The (111) surface plane of α-Sn (Fd-3m, no. 227) (11.3 Å film, hydrogen-capped) was studied in DFT-PBEsol, where its EA equals 4.5 eV.
Within HSE06@PBE, the (100) surface plane of BeCdP4Sn2 (I-4, no. 82) (8.5 Å film) is found to have a computed minimum direct band gap of 1.542 eV.
Within vdW-DF-C09, Al2Ge2La (P-3m1, no. 164) is found to have a mean atomic volume of 22 Å³/atom. As measured, it has a volume of 22.43 Å³/atom (diffraction).
Within DFT-r2SCAN, Ni substituting for Si (next to 2 Mo, 5 Si and 3 W) in MoSi6W2 (C2/m, no. 12) (1 in 30) is found to have a lattice parameter a of 8.482 Å, a lattice parameter b of 3.196 Å, a unit-cell parameter c of 9.596 Å, an average nearest-neighbor distance at the 10-coordinate dopant site of 2.579 Å and a relative change in mean atomic volume of -0.089 %.
A neutral Ge monovacancy (site 2 of 2) in a sheet of AsGeSe (24-atom cell) was studied in DFT-PBE, where its ionisation energy equals 5.1 eV.
Within DFT-PBE, NiO6Sr2Te (I4/m, no. 87) is found to have a lattice parameter a of 5.595 Å and a unit-cell parameter c of 8.187 Å.
Within DFT (LDA), MoN2W (P3m1, no. 156) is found to have a lattice parameter a of 2.825 Å and a unit-cell parameter c of 11.35 Å.
The (110) surface plane of anatase-type O2Zr (I41/amd, no. 141) (7.1 Å film) was studied in DFT (LDA), where its computed minimum direct band gap equals 3.208 eV. As measured, bulk O2Zr (monoclinic, P21/c) has a smallest direct gap of 5.3 eV (electron energy loss spectroscopy).